Crystal & Space group & System & Functional & Atomic volume [Å^3/atom] & experimental value \\
\hline
Sr3TiMoO7 & I4mm & +3% biaxial strain in the (100) plane & PET-OMat-S (machine-learned potential) & 14.3 & - \\
GaInSe₂ & No. 160 & - & PET-MAD-S 1.6+D3(BJ) (machine-learned potential) & 26.7 & - \\
AlGaN₂ & No. 160 & - & PBEsol & 10.9 & - \\
NbTaC₂ & No. 123 & +0.75% biaxial strain in the (110) plane & SevenNet-l3i5 (machine-learned potential) & 11.5 & - \\
SnZn₂GeO₆ & No. 146 & +2.25% biaxial strain in the (0001) plane & r2SCAN & 11.0 & - \\
nickel monosilicide & No. 59 & - & PET-OMat-S (machine-learned potential) & 11.6 & NiSi (Pnma): volume = 12.10 Å³/atom (diffraction) \\
pre-perovskite lead titanate & No. 87 & +2.25% biaxial strain in the (001) plane & PBEsol & 15.0 & unstrained PbTiO3 (I4/m): volume = 14.65 Å³/atom (293 K, diffraction) \\
Ag5NiSn2 & Pmm2 & at 12 GPa & LDA & 15.4 & - \\
NbTaN₂ & No. 38 & -1% uniaxial strain along [100] & r2SCAN & 10.6 & - \\
C15 V₂Ta & - & +0.75% uniaxial strain along [001] & PET-MAD-S 1.6 (machine-learned potential) & 15.0 & unstrained V2Ta (Fd-3m): volume = 15.29 Å³/atom (diffraction) \\
PZT 50/50 & No. 123 & - & PBE & 13.6 & - \\
Pb₂ScPS₆ & No. 225 & at 8 GPa & PBEsol & 18.8 & - \\
AlRu₂Mo & No. 225 & - & LDA & 13.6 & - \\
NbTaSb₂ & No. 5 & - & PBEsol & 20.9 & - \\
AgLiClBr & No. 123 & +2.4% biaxial strain in the (100) plane & PBEsol & 20.8 & - \\
Ru₂Ba₂N₃F₃ & No. 42 & +0.8% uniaxial strain along [100] & PBE & 19.6 & - \\
hcp lithium & No. 194 & - & r2SCAN+D3(BJ) & 20.2 & volume = 21.34 Å³/atom (78 K, diffraction) \\
Nb₂TaK₃O₉ & No. 99 & +3% uniaxial strain along [110] & MACE-MPA-0 (machine-learned potential) & 13.6 & - \\
alpha-PbO2-type tin dioxide & - & -0.75% uniaxial strain along [100] & PET-OMat-S (machine-learned potential) & 12.3 & unstrained SnO2 (P42/mnm): volume = 11.92 Å³/atom (diffraction) \\
Ba2TiSnO6 & P4/mmm & -1.2% uniaxial strain along [001] & r2SCAN & 13.4 & - \\
Al₅W & No. 182 & - & PBE & 15.5 & - \\
Mg₂SSe & No. 115 & +1.2% biaxial strain in the (001) plane & PET-OMat-S (machine-learned potential) & 25.1 & - \\
InCdScO₄ & No. 74 & +1.5% uniaxial strain along [100] & MACE-MPA-0 (machine-learned potential) & 14.0 & - \\
SrNaIn2 & Fm-3m & -2.4% uniaxial strain along [110] & PET-OMat-S (machine-learned potential) & 30.1 & - \\